Calculated properties

MgZnCl4 (space group C2/m) by PBE+D3(BJ) => volume 21.8 Å³/atom
HfV3O8 (space group Pmmm) by PET-OMat-S (machine-learned potential) => volume 11.0 Å³/atom
ScAlO3 (space group R32) by DFT-PBEsol => volume 10.1 Å³/atom [measured: ScAlO3 (Pnma): volume 9.30 Å³/atom (diffraction)]
LiSc3 (space group Pm-3m) by DFT-PBE => volume 23.5 Å³/atom
K2Na2PCl (space group No. 31) by PW91 => volume 29.5 Å³/atom
CoWP (space group No. 62) by DFT-PBE => volume 12.2 Å³/atom
NiAsP (space group Pca21) by MACE-MPA-0 (machine-learned potential) => volume 14.9 Å³/atom
MgH2WO5 (space group No. 2) by MACE-MPA-0 (machine-learned potential) => volume 12.5 Å³/atom
HfSi2N4 (space group I-42d) by GFN1-xTB (tight binding) (remark: doubtful: it relaxed to a cell whose proportions differ from the given one's by over 8%) => volume 11.6 Å³/atom
rhombohedral lithium niobate (space group No. 161) by MACE-MPA-0 (machine-learned potential) => volume 11.2 Å³/atom [measured: volume 10.63 Å³/atom (293 K, diffraction)]
aluminum tantalate (AlTaO4) (space group No. 109) by DFT-PBEsol => volume 10.4 Å³/atom [measured: AlTaO4 (C2/m): volume 11.73 Å³/atom (diffraction)]
zeta-Nb4C3 by PET-OMat-S (machine-learned potential) => volume 12.7 Å³/atom